DFT results

cubic ordered BaZr0.5Ti0.5O3 [Fm-3m] was studied in revPBE0, where its theoretical band gap equals 4.67 eV. Experiment gives BaZr0.5Ti0.5O3 (alloy, Pm-3m) a band gap of 3.3 eV (diffuse reflectance).